Computed values

When Ba3LaS4 in P2/c, monoclinic is calculated with r²SCAN+SOC (remark: doubtful: it includes the strain energy of another functional's geometry), the heat of formation is -2.42 eV per atom. When CoOs3Ga in Cm is calculated with GGA-PBEsol, the heat of formation is 0.15 eV per atom. When Cu12Al3Ag in C2/m, monoclinic is calculated with PET-OMAD-S (machine-learned potential) (remark: doubtful), the heat of formation is -0.12 eV per atom. When Ba4Au2S4BrCl in P2/m, monoclinic is calculated with HSE (remark: doubtful: it includes the strain energy of another functional's geometry), the heat of formation is -1.74 eV per atom. We ran SevenNet-l3i5 (machine-learned potential) on Ca4Ag4Bi3Sb in Pm, monoclinic and found that its heat of formation is -0.58 eV per atom. We ran HSE on Zr2VGe6 in C222, orthorhombic and found that its heat of formation is -0.41 eV per atom. When Ca2Mg10AlIn2Ga in C2, monoclinic is calculated with HSE, the heat of formation is -0.15 eV per atom. We ran HSE on Sc3InN4 in Pmmn (remark: doubtful: it includes the strain energy of another functional's geometry) and found that its heat of formation is -1.49 eV per atom. We ran HSE on Zr2PtPd in Pmn21 and found that its heat of formation is -1.03 eV per atom. We ran WC on Co4PdAl5 in P4/mmm, tetragonal (remark: doubtful: it includes the strain energy of another functional's geometry) and found that its heat of formation is -0.64 eV per atom. We ran r²SCAN on Rb2ReBr6 in Fm-3m, cubic (remark: not the ground state) and found that its heat of formation is -1.36 eV per atom. We ran r²SCAN-L on B19 MoRh (remark: doubtful: it includes the strain energy of another functional's geometry) and found that its heat of formation is -0.17 eV per atom. We ran rVV10 on GeP in R-3m, rhombohedral and found that its heat of formation is 0.01 eV per atom. In experiments on GeP (C2/m), the formation enthalpy is -24.37 kJ/mol (298 K, dissociation pressure). When ZrTiGe2O8 in I-4, tetragonal is calculated with r²SCAN, the heat of formation is -2.61 eV per atom. When RuRh2 in I4/mmm, tetragonal is calculated with r²SCAN+SOC, the heat of formation is 0.00 eV per atom. We ran HSE on HfNiSi3 in Cmmm, orthorhombic (remark: doubtful: it includes the strain energy of another functional's geometry) and found that its heat of formation is -0.58 eV per atom. When Sn2PbP2Se6 in P-3, trigonal is calculated with WC, the heat of formation is -0.21 eV per atom. We ran mBEEF on Na3Bi3ZrS8 in R-3m, rhombohedral (remark: doubtful: it includes the strain energy of another functional's geometry) and found that its heat of formation is -1.01 eV per atom. When Tl5In3C6 in Pm, monoclinic is calculated with r²SCAN, the heat of formation is 1.27 eV per atom. When CdSnO3 in Pnma, orthorhombic is calculated with DFT-LDA (remark: doubtful: it includes the strain energy of another functional's geometry), the heat of formation is -1.58 eV per atom. When UCuAs2 in P4/nmm, tetragonal is calculated with r²SCAN (remark: doubtful: it includes the strain energy of another functional's geometry), the heat of formation is -0.66 eV per atom. We ran TM on HfPtSi in P2_1/m, monoclinic (remark: doubtful: it includes the strain energy of another functional's geometry) and found that its heat of formation is -1.18 eV per atom. We ran N12 on Mg2Zn2Al in P4/mbm, tetragonal and found that its heat of formation is 0.00 eV per atom. When CaAg2SnS4 in I-42m is calculated with MACE-MPA-0+D3(BJ) (machine-learned potential) (remark: doubtful: it relaxed to a cell whose proportions differ from the given one's by over 8%), the heat of formation is -0.75 eV per atom. We ran r²SCAN on Ir5Co4 in I4/mmm, tetragonal (remark: not the ground state) and found that its heat of formation is 0.08 eV per atom. We ran HSE on Ca4MgTeS4 in Immm, orthorhombic (remark: doubtful: it includes the strain energy of another functional's geometry) and found that its heat of formation is -1.98 eV per atom. When KNa3Cu4S4 in C2/m, monoclinic is calculated with PET-MAD-S 1.6+D3(BJ) (machine-learned potential), the heat of formation is -0.87 eV per atom. We ran MS0 on In4Al2P3Sb3 in R3, rhombohedral (remark: doubtful: it includes the strain energy of another functional's geometry) and found that its heat of formation is -0.20 eV per atom. We ran AM05 on Mo5Sn in Cmmm, orthorhombic (remark: doubtful: it includes the strain energy of another functional's geometry) and found that its heat of formation is 0.16 eV per atom. We ran r²SCAN+SOC on CaY2Ag6 in P6/mmm (remark: doubtful: it includes the strain energy of another functional's geometry) and found that its heat of formation is -0.26 eV per atom. When TiZr2TaSe8 in P2/m, monoclinic is calculated with PET-OMAD-S (machine-learned potential) (remark: doubtful: it includes the strain energy of another functional's geometry), the heat of formation is -1.14 eV per atom. When Ag4Cu3Pd3 in Cmmm, orthorhombic is calculated with SevenNet-0 (machine-learned potential), the heat of formation is -0.03 eV per atom.